{"formula": "Ba₂LaBiNi₂Ru₂O₁₂", "sg": "R3̄, No. 148", "xc": "r²SCAN", "magnetic moment per atom [μB/atom]": 0.30}
{"formula": "CdAl2SnAs4", "sg": "I-4", "xc": "HSE06", "calculated minimum direct band gap [eV]": 1.21}
{"formula": "Li₂B₃O₄N", "sg": "Pm, No. 6", "xc": "derived from r²SCAN and from AFQMC on cohesion (with the RPA's size correction)", "volumetric cohesive energy E_coh/V from auxiliary-field QMC [eV/Å³]": 0.884}
{"formula": "Tc₅RuSb", "sg": "P1̄, No. 2", "xc": "r²SCAN", "magnetic moment per atom [μB/atom]": 0.00}
{"formula": "Y₂TaPdS₆", "sg": "R3̄m, No. 166", "xc": "r²SCAN+rVV10", "cell volume per atom [Å³ per atom]": 21.7}
{"formula": "NdRu₂O₅", "sg": "Pnma, No. 62", "xc": "HSE06", "calculated density [g/cc]": 7.72}
{"formula": "V₈WGe", "sg": "I4₁/a, No. 88", "case": "(310) face", "xc": "r²SCAN", "surface energy γ [J/m^2]": 2.71}
{"formula": "AsTeO₄Br", "sg": "P4/n, No. 85", "xc": "r²SCAN+rVV10", "magnetic moment per atom [μB/atom]": 0.00}
{"formula": "SrMn₂Co₂AlGe₂Si", "sg": "P4mm, No. 99", "xc": "r²SCAN", "E_form [eV/atom]": -0.34}
{"formula": "IrAsS3", "sg": "P21", "xc": "r²SCAN+rVV10", "E_form [eV/atom]": -0.39}
{"formula": "FeAu₄", "sg": "C2/m, No. 12", "xc": "r²SCAN", "cell volume per atom [Å³ per atom]": 16.8}
{"formula": "AgTaS₃", "sg": "Pnma, No. 62", "xc": "G0W0 from r²SCAN (with r²SCAN's spin-orbit coupling added)", "minimum vertical band gap from one-shot GW with spin-orbit coupling [eV]": 1.27, "calculated direct QP gap minus fundamental QP gap (G_0W_0, SOC included) [eV]": 0.07}
{"formula": "ZnMoN₂", "sg": "R3m, No. 160", "xc": "r²SCAN", "K_0 [GPa]": 259}
{"formula": "Sc₄PtGa₃", "sg": "Amm2, No. 38", "xc": "the RPA on formation and cohesion (on r²SCAN's orbitals)", "E_f (RPA) [eV/atom]": -0.79, "RPA atomization energy per atom [eV/atom]": 4.48}
{"formula": "Cu₂NiWS₅", "sg": "C2, No. 5", "xc": "r²SCAN+rVV10", "E_form [eV/atom]": -0.40}
{"formula": "TaPd₂Se₄", "sg": "Pnma, No. 62", "xc": "r²SCAN+rVV10", "cell volume per atom [Å³ per atom]": 21.4}
{"formula": "TiRu₂O₆", "sg": "P2₁/c, No. 14", "xc": "r²SCAN", "largest local moment [Bohr magnetons]": 0.91, "volume magnetization μ_0M [T]": 0.00, "abs((N_↑ − N_↓)/(N_↑ + N_↓)) at E_F [%]": 0.00}
{"formula": "PtIn₂Se₅", "sg": "R3̄m, No. 166", "xc": "r²SCAN+rVV10", "E_form [eV/atom]": -0.56}
{"formula": "AlSnN", "sg": "P3̄m1, No. 164", "xc": "r²SCAN+rVV10", "calculated density [g/cc]": 5.32, "cohesive energy [eV/atom]": 4.57, "density of states at the Fermi level [per eV per atom]": 0.29}
{"formula": "Mn2NiCu", "sg": "I4/mmm", "case": "double counting: fixed, bands: r2scan, kelvin: 600", "xc": "r²SCAN+DMFT at 600 K with a fixed double counting, paramagnetic", "band gap of the paramagnetic state from DMFT [eV]": 0.0, "maximum persistent local magnetic moment along one axis in the paramagnetic state (DMFT) [Bohr magnetons]": 3.12, "highest DMFT-calculated instantaneous local moment along the quantization axis [Bohr magnetons]": 3.38}
{"formula": "BeGa₂S₄", "sg": "I4̄, No. 82", "xc": "r²SCANh", "magnetic moment per atom [μB/atom]": 0.00}
{"formula": "Ba4Bi2Te", "sg": "I-42d", "case": "(321) surface", "xc": "r²SCAN", "surface energy γ [J/m^2]": 0.50}
{"formula": "CuAl₃O₆", "sg": "R32, No. 155", "xc": "r²SCAN", "cell volume per atom [Å³ per atom]": 8.7}
{"formula": "SrGa2O3Se", "sg": "P-31c", "xc": "r²SCANh", "E_form [eV/atom]": -2.16}
{"formula": "Rb₃SmSb₂", "sg": "Ibam, No. 72", "xc": "GGA-PBEsol", "Hubbard-I f-to-conduction-band excitation energy [eV]": 6.0}
{"formula": "U2OsGa3", "sg": "P63/mmc", "xc": "r²SCAN", "cell volume per atom [Å³ per atom]": 18.6}
{"formula": "Cs₃FeI₂Br₃F", "sg": "Pc, No. 7", "xc": "r²SCAN+U", "calculated density [g/cc]": 4.02, "decomposition energy ΔE_d (compound minus competing phases) [meV/atom]": 72}
{"formula": "Gd₂NiMnO₆", "sg": "P2₁/c, No. 14", "xc": "r²SCAN+U", "remark": "the magnetic order is undecided", "magnetic moment per atom [μB/atom]": 0.50, "experiment": "saturation moment per atom 1.89 μB (monoclinic double perovskite P21/n, ceramic, 2 K, SQUID-VSM isothermal magnetisation)"}
{"formula": "W₂O₅", "sg": "Cm, No. 8", "xc": "LDA+U", "spin-spiral wave vector magnitude q from the generalized Bloch theorem [° per nm]": 168}
{"formula": "Rb₃AuO", "sg": "Pnma, No. 62", "case": "(111) face", "xc": "r²SCAN", "remark": "perhaps lowered by a distortion", "surface energy γ [J/m^2]": 0.24}
{"formula": "Ga₂SbP", "sg": "I4̄2d, No. 122", "xc": "r²SCAN", "calculated density [g/cc]": 5.03, "decomposition energy ΔE_d (compound minus competing phases) [meV/atom]": 37, "cohesive energy [eV/atom]": 3.25}
{"formula": "Cs₂TlCuMn₂Te₄", "sg": "P4₂/nnm, No. 134", "xc": "r²SCAN+rVV10", "calculated density [g/cc]": 5.68, "decomposition energy ΔE_d (compound minus competing phases) [meV/atom]": 144, "cohesive energy [eV/atom]": 3.14}